First-principles data

1. Pd4SeS7 [P3m1]: rev-vdW-DF2 (remark: doubtful: it includes the strain energy of another functional's geometry) E_f -0.34 eV per atom
2. Y3GaO [Cmcm]: hybrid DFT (HSE06) E_f -1.53 eV per atom
3. AuCu2In4PdSn8 [C2/m]: DFT-PBEsol E_f -0.04 eV per atom
4. B2GeMgO6 [R-3]: rSCAN (remark: doubtful: it includes the strain energy of another functional's geometry) E_f -2.54 eV per atom
5. As7BGa5In [R3m]: r2SCAN+SOC (remark: doubtful: it includes the strain energy of another functional's geometry) E_f -0.28 eV per atom
6. CuRu4Zr5 [P4/mmm]: BEEF-vdW (remark: doubtful: it includes the strain energy of another functional's geometry) E_f -0.56 eV per atom
7. In5Zn2Zr4 [P2/m]: hybrid DFT (HSE06) E_f -0.38 eV per atom
8. Ge2Ni2Sc [I4/mmm]: BEEF-vdW (remark: doubtful: it includes the strain energy of another functional's geometry) E_f -0.53 eV per atom
9. Co10FeMn3 [Pm]: MACE-MPA-0 (machine-learned potential) E_f 0.04 eV per atom
10. AlTi [Pmma]: DFT (LDA) (remark: doubtful: it includes the strain energy of another functional's geometry) E_f -0.32 eV per atom [expt.: AlTi (P4/mmm): formation enthalpy = -17.4 kcal/mol (298 K)]
11. Cl2H3Rb5 [C2/m]: vdW-DF-cx (remark: doubtful: it includes the strain energy of another functional's geometry) E_f -1.13 eV per atom
12. FeMnNi4Pd2 [Pm]: DFT (LDA) (remark: doubtful: it includes the strain energy of another functional's geometry) E_f 0.00 eV per atom
13. LaAuS2 [C2/m]: r2SCAN+D3(BJ) E_f -1.58 eV per atom
14. ScCr2Ga4 [I4/mmm]: DFT-PBEsol E_f -0.30 eV per atom
15. cubic O3Sc2: r2SCAN+D3(BJ)-ATM E_f -3.91 eV per atom [expt.: formation enthalpy = -455.4 kcal/mol (298 K)]
16. Br4HgTl2 [C2/m]: SCAN (remark: doubtful: it includes the strain energy of another functional's geometry) E_f -0.84 eV per atom
17. Sb4Te3 [R-3m]: PET-OMat-S (machine-learned potential) E_f -0.08 eV per atom
18. CdCs2GeS4 [I-4]: PBEsol+D3(BJ) (remark: doubtful: it includes the strain energy of another functional's geometry) E_f -1.04 eV per atom
19. AsB2Ga4N4P [Cm]: r2SCAN+rVV10 E_f -0.49 eV per atom
20. AlIn2GaP3Sb [Pm]: hybrid DFT (HSE06) E_f -0.37 eV per atom
21. MnPt4Zn3 [Pmmm]: hybrid DFT (HSE06) E_f -0.75 eV per atom
22. In2S2Se [C2/c]: DFT (LDA) (remark: doubtful: it includes the strain energy of another functional's geometry) E_f -0.62 eV per atom
23. BiISe [P2_1/m]: rVV10 E_f -0.59 eV per atom [expt.: BiISe (Pnma): formation enthalpy = -102.7 kJ/mol (powder, 298 K, EMF of concentration cells)]
24. GeNiZr [Pnma]: DFT (LDA) (remark: doubtful: it includes the strain energy of another functional's geometry) E_f -0.86 eV per atom